Cd3 I3 P1 (space group Pm) was studied in WC, where its volume equals 35.4 Å³ per atom.
Within PBEsol, Ba1 Ca1 Ge4 Ni2 Ru2 (space group C222) is found to have a volume of 18.2 Å³ per atom.
Rh2B (space group Pnnm) was studied in optB88-vdW, where its volume equals 12.3 Å³ per atom.
As1 Ce1 Pd1 (space group P63/mmc) was studied in HISS, where its volume equals 21.8 Å³ per atom.
Mg1 S6 V2 (space group C2/m) was studied in PBEsol, where its volume equals 22.2 Å³ per atom.
Within HSE12s, In5 Sn1 (space group C2/m) is found to have a volume of 26.8 Å³ per atom.
Al2 As1 In2 N3 (space group Cmm2) was studied in r2SCAN+D4, where its volume equals 15.3 Å³ per atom.
Within HSE06, Y2ScPt6Pd3 (space group C2/m) is found to have a volume of 16.7 Å³ per atom.
Within PET-OMAD-S (machine-learned potential), H4 K1 Mg1 Rb1 (space group I4mm) (under 20 GPa) is found to have a volume of 10.8 Å³ per atom.
Within MACE-MPA-0+D3(BJ) (machine-learned potential), Br5 H2 In1 (space group P1) is found to have a volume of 29.5 Å³ per atom.
Al3 As1 P2 (space group I-4m2) was studied in PBEsol, where its volume equals 21.2 Å³ per atom.
Br1 Cl2 O1 V1 (space group C2/m) was studied in PET-OMAD-S+D3(BJ) (machine-learned potential), where its volume equals 19.8 Å³ per atom.
CaRuPtSi2 (space group I-4m2) was studied in r²SCAN, where its volume equals 16.9 Å³ per atom.
Rh5 Ta3 (space group Cmmm) was studied in r²SCAN, where its volume equals 15.2 Å³ per atom.
Within rVV10, Cr2 S3 Se1 (space group P3m1) is found to have a volume of 17.5 Å³ per atom.
Within r2SCAN+SOC, Nb2W5 (space group R-3m) is found to have a volume of 16.4 Å³ per atom.
Within HSE06, anti-CdI2-type Ta2C is found to have a volume of 13.7 Å³ per atom. Experimentally, Ta2C (P-3m1) has a volume of 13.77 Å³/atom (293 K, diffraction).
Ag5In (space group P-62m) was studied in HSE06, where its volume equals 18.3 Å³ per atom.
ZrIr2Li (space group P4/mmm) was studied in vdW-DF3-opt1, where its volume equals 15.0 Å³ per atom.
Within SevenNet-l3i5 (machine-learned potential), Cu3 P1 Se4 (space group P-43m) (biaxial ε_∥ = -0.5%, (001) plane) is found to have a volume of 21.0 Å³ per atom. When unstrained Cu3 P1 Se4 (Pmn21) is measured, the volume is 20.39 Å³/atom (diffraction).
Ga2 N2 Ti3 V1 (space group P3m1) was studied in r²SCAN, where its volume equals 12.5 Å³ per atom.
Al1 Ga1 O1 S3 Zn1 (space group P1) was studied in HSE06, where its volume equals 18.9 Å³ per atom.
Hf1 In1 Ni1 Pt1 (space group F-43m) was studied in HSE06, where its volume equals 16.6 Å³ per atom.
Within r²SCAN, Ge1 Sn1 (space group Pmma) is found to have a volume of 28.8 Å³ per atom.